DFT results

WO3 in P4/nmm by r²SCAN => theoretical maximum bandgap in the neighbourhood of the Fermi energy 0.917 eV, theoretical ε(lowest unoccupied) − ε(highest occupied) 0.917 eV; vs expt.: WO3 (P21/c): band gap 2.6 eV (bulk)
MgGeN2 in R-3m, rhombohedral by PET-OMat-S (machine-learned potential) => ΔEf -0.38 eV/atom
Li3AsO4 in Pmn21, orthorhombic, Cl dopant on an O site (site 3 of 3), 1 in 16 by PBE (remark: doubtful: it includes the strain energy of another functional's geometry) => substitution energy 3.21 eV
Hf3AlC (hafnium aluminum carbide) in Cmcm, orthorhombic by PET-MAD-S 1.6 (machine-learned potential) => Debye temperature ΘD from the average sound velocity 358.8 K
InBi in P63/mmc, (10-10) surface, 14.4 Å film by PBE => electron work function 4.21 eV
SiGe in Cm, monoclinic, neutral missing Si atom (next to 2 Ge and 2 Si), 36-atom cell by r²SCAN (remark: doubtful) => cell spin magnetic moment 0.250 Bohr magnetons, largest on-site spin moment 0.054 Bohr magnetons
HfSnGeSiO8 in C2, monoclinic by PBEsol => mean separation ⟨d⟩ between tin and its 4 closest neighbors 1.940 Å, mean separation ⟨d⟩ between hafnium and its 4 closest neighbors 1.934 Å
In in Fm-3m, cubic by SevenNet-0 (machine-learned potential) => mean atomic volume 27.7 Å3/atom; vs expt.: In (I4/mmm): volume 26.14 Å³/atom (diffraction)
Cu2As in P4/nmm, (100) surface, 3.8 Å film by PBEsol => electron work function 4.98 eV
YGa2N3 in P3m1, Al substituting for Ga (site 2 of 2), 1 in 8 by r²SCAN => lattice constant a 3.338 Å, c 8.350 Å, doped-site bond distance d_avg, averaged over the 4 nearest neighbours 1.952 Å, lattice volume change on a per-atom basis -0.694 %
Ti2HfCN2 in I4/mmm, tetragonal, neutral Ti-on-Hf antisite defect, 30-atom cell by r²SCAN => N(E) within ~0.4 eV of EF 0.326 states/eV per atom
Sc4AlGaN6 (scandium aluminum gallium nitride) in Cm, monoclinic by r²SCAN (remark: doubtful: it includes the strain energy of another functional's geometry) => ΔEf -1.68 eV/atom
Ge2Sn3SiN8 in Pm, monoclinic, Al dopant on a Sn site (site 2 of 3), 1 in 6 by PBEsol => lattice constant a 8.422 Å, b 3.183 Å, c 8.299 Å, doped-site bond distance d_avg, averaged over the 4 nearest neighbours 1.866 Å, lattice volume change on a per-atom basis -1.251 %
Fe-Co compound Fe2Co in Fmmm, orthorhombic, (100) surface, 4.2 Å film by PBEsol => surface energy 2.97 J/m^2
Al4InGaSe6, sheet by r²SCAN => mixing energy relative to isostructural In5GaSe6 and Al5GaSe6 sheets -5.159 meV/atom
Bi2Sb2SeSTe4, 2D slab by PW91 (remark: doubtful) => ionization potential 5.90 eV